Computed values

Task: estimate the DFT-LDA result for trigonal TaWS₃Te (space group P3m1, #156).
Answer: density of states within about 0.2 eV of the Fermi level 0.431 states/eV per atom

Q: What does r2SCAN meta-GGA give for trigonal CuGaSe₂ (space group P3m1, #156)?
A: The volume is 22.1 Å³ per atom.
Measurements on CuGaSe2 (I-42d) find a volume of 21.76 Å³/atom (293 K, diffraction).

Q: What does DFT (PBEsol) give for LiYOS (space group P4/nmm)?
A: The elastic constant C33 is 111.9 GPa, the elastic constant C44 is 23.85 GPa, the Poisson's ratio (Hill average) is 0.276, the longitudinal speed of sound in a polycrystal is 5.758 km/s, the transverse speed of sound in a polycrystal is 3.204 km/s and the elastic Debye temperature is 428.6 K.

Task: estimate the SOGGA result for trigonal ZrTaSnSe₆ (space group P3m1, #156).
Answer: calculated band gap 0.00 eV

Q: What does PET-OMat-S (machine-learned potential) give for CoAl7 (space group Fm-3m) (remark: without LO-TO splitting)?
A: The top optical phonon is 388 cm⁻¹.

Task: estimate the MACE-MPA-0+D3(BJ) (machine-learned potential) result for monoclinic In₂AlGaP₃As (space group Cm, #8) (-1% (010) biaxial strain).
Answer: energy relative to the unstrained cell 2.218 meV/atom and mean in-plane stress, positive in tension -1.519 GPa

Q: What does DFT (PBEsol) give for cubic MnIrTe (space group F4̄3m, #216)?
A: The lowest optical phonon at the zone centre (negative if imaginary) is 169.6 cm⁻¹.

Q: What does PBE0 give for monoclinic K₂HfCl₂I₄ (space group C2/m, #12)?
A: The calculated band gap is 3.88 eV.

Task: estimate the DFT (PBEsol) result for monoclinic Cd₄S₂SeTe (space group C2/m, #12).
Answer: volume 22.1 Å³ per atom

Q: What does r2SCAN meta-GGA give for PdCuZn2 (space group Fm-3m)?
A: The density is 9.384 g/cm³, the mean distance to the nearest neighbour is 2.585 Å, the lattice constant a is 5.971 Å and the mean distance from the Zn site to its 8 nearest neighbours is 2.585 Å.

Q: What does MACE-MPA-0 (machine-learned potential) give for tetragonal RuNi₃Al₄ (space group P4/mmm, #123)?
A: The volume is 12.5 Å³ per atom.

Task: estimate the PET-OMAD-S (machine-learned potential) result for monoclinic ZrSnO₄ (space group C2/c, #15).
Answer: energy relative to the I-4m2 structure -36.75 meV/atom